Task: estimate the PET-OMat-S (machine-learned potential) result for SrUO4 (space group R-3m).
Answer: volume 14.0 Å³/atom

Task: estimate the PBEsol result for ZnAlAg2Pd4 (space group P4/mmm).
Answer: volume 14.7 Å³/atom

Task: estimate the HSE06 result for MgBH5 (space group C2/c).
Answer: volume 8.9 Å³/atom

Q: What does BEEF-vdW give for Bi8Te3 (space group R-3m)?
A: The volume is 37.9 Å³/atom.

Q: What does PBEsol give for GaRe5 (space group Cmmm)?
A: The volume is 14.5 Å³/atom.

Q: What does WC give for Sr2RuS4 (space group I4/mmm) (at 4 GPa)?
A: The volume is 21.4 Å³/atom.

Task: estimate the PBEsol result for In6GaN7 (space group R3).
Answer: volume 14.8 Å³/atom

Q: What does HSE06+D3 give for C34H44 (space group P-1) (at p = 1 GPa)?
A: The volume is 7.7 Å³/atom.
When C34H44 (P-1) at ambient pressure is measured, the volume is 8.63 Å³/atom (223 K, diffraction).